Crystal & Space group & Case & Method & Volume [Å³/atom] & observed \\
\hline
wurtzite GaN & P63mc & +1.2% biaxial strain in the (11-20) plane & GFN1-xTB (tight binding) & 13.2 & unstrained GaN (P63mc): volume = 11.52 Å³/atom (diffraction) \\
hexagonal BaTiO3 & P63/mmc & -2% biaxial strain in the (0001) plane & PBE & 13.1 & unstrained BaTiO3 (P63/mmc): volume = 13.21 Å³/atom (296 K, diffraction) \\